MgSiO3 (Pbcn) by DFT-PBE => volume 11 Å3/atom; vs observed: volume 10.76 Å³/atom (298 K, diffraction)
Na3As-type trirubidium arsenide by DFT-PBE => volume 45 Å3/atom
GaIn2Sb2As (P3m1) by DFT-PBE => volume 33 Å3/atom
Ta3Nb5N8 (Pm), at 16 GPa by PET-OMAD-S (machine-learned potential) => volume 10 Å3/atom
Sn3HfO8 (C2/m) by DFT-PBE => volume 13 Å3/atom
LiNbSO (Pm) by DFT-PBE => volume 16 Å3/atom
AgLi7O4 (R-3m) by DFT-PBEsol => volume 13 Å3/atom
TiSiC2 (P3m1), +0.8% biaxial strain in the (11-20) plane by MACE-MPA-0 (machine-learned potential) => volume 12 Å3/atom
cubic barium zirconium oxide (Pm-3m) by DFT-PBE => volume 15 Å3/atom; vs observed: volume 14.73 Å³/atom (diffraction)
Mo4SSe4Te3 (P3m1) by PET-OMat-S+D3(BJ) (machine-learned potential) => volume 21 Å3/atom
Sr2PbNbO6 (Fm-3m) by DFT-PBEsol => volume 15 Å3/atom
ordered PbTe0.5Se0.5 (Pmc21) by vdW-DF-C09 => volume 32 Å3/atom
tetragonal perovskite strontium tin oxide by PET-OMat-S (machine-learned potential) => volume 14 Å3/atom; vs observed: SrSnO3 (Pnma): volume 13.13 Å³/atom (diffraction)
Ag (R-3m), +1.5% uniaxial strain along [1-100] by PET-OMAD-S (machine-learned potential) => volume 17 Å3/atom; vs observed: unstrained Ag (Fm-3m): volume 17.06 Å³/atom (diffraction)
Co3Ni2Si10 (Immm), -1.5% (001) biaxial strain by SevenNet-l3i5 (machine-learned potential) => volume 13 Å3/atom
RbAgI2 (P-3m1) by DFT-PBEsol => volume 35 Å3/atom